formula & symmetry & system & functional & remark & result & experiment \\
\hline
(001)-oriented B1 InN surface & - & 7.0 Å film & revPBE+D3(BJ) & - & specific surface energy 1.34 J m⁻² & - \\
Sc3GaInN5 & Fmm2 & - & PBEsol & - & atomic volume 11.2 Å3/atom & - \\
(11$\bar{2}$0)-oriented HfC surface & P6$_3$mc & 7.6 Å film & LDA & - & E$_{vac}$ − E$_F$ 3.72 eV & HfC (Fm-3m): work function 4.63 eV \\
CsMn$_2$P$_2$ & I4/mmm & neutral P vacancy, 25-atom cell, from the pure elements & r2SCAN & doubtful: it includes the strain energy of another functional's geometry & defect formation energy 2.86 eV & - \\